Calculated properties

When In4S2Se3Te (Pm) (at 3 GPa) is calculated with HSE06+D3(BJ), the computed min. direct gap is 0.763 eV and the optical transition energy (median) is 4.815 eV.
Experimentally, Y2O3 (Ia-3) has a volume of 14.90 Å³/atom (295 K, diffraction). We ran PBEsol on cubic Y2O3 (Ia-3) and found that its average volume per atom is 15 A^3/atom.
When Zr3PdSi3 (C2/m) (+3% biaxial strain in the (001) plane) is calculated with N12, the computed band gap Eg is 0.0 eV.
We ran HSE06 on BaAu2SnSeO3 (P1) and found that its computed band gap Eg is 1.8 eV.
We ran OFR2 on Ni2Co3Ru5 (Amm2) (Amm2 order with 50% unlike pairs) and found that its spin polarisation of the electronic states near the Fermi level is -5.56 % and its maximum atom-resolved spin moment is 1.178 Bohr magnetons.
When Nb8Co4SnSb3 (Cm) (-1.2% biaxial strain in the (100) plane) is calculated with BEEF-vdW, the density of states within about 0.4 eV of the Fermi energy is 0.871 states/eV per atom.
When Fe5Al3 (Cmmm) (-1.5% uniaxial strain along [001]) is calculated with PBEsol, the density of states within about 0.2 eV of the Fermi energy is 0.951 states/eV per atom, the spin polarisation of the electronic states near the Fermi level is -33.61 %, the maximum atom-resolved spin moment is 1.993 Bohr magnetons, the E_strain is 2.555 meV/atom and the axial stress under uniaxial loading (tensile positive) is -5.020 GPa.
We ran r²SCAN on ZrTiSn2Se2 (P4mm) and found that its C33 is 207.5 GPa, its C44 is 5.18 GPa and its Poisson's ratio (Voigt–Reuss–Hill average) is 0.375.
We ran MS-PBEl on CaB2S4 (Cccm) (remark: doubtful) and found that its direction-averaged hole mass mh (harmonic mean) is 0.692 m0.
When Ta3W (Immm) (+1.8% shear strain between [100] and [010]) is calculated with PBEsol, the density of states within about 0.2 eV of the Fermi energy is 0.935 states/eV per atom, the mean magnitude of the group velocity on the Fermi surface is 5.064 10⁵ m/s, the E_strain is 1.031 meV/atom and the σ_shear is 1.115 GPa.
When Au2CuSn4 (R-3m) is calculated with HISS (remark: doubtful: the k-mesh, or the interpolation on it, may be too coarse), the density of states within about 0.2 eV of the Fermi energy is 0.333 states/eV per atom.
When LaNiO6Cl (P312) is calculated with mBEEF (remark: not the ground state), the net magnetic moment μ is 0.2 Bohr magnetons per atom.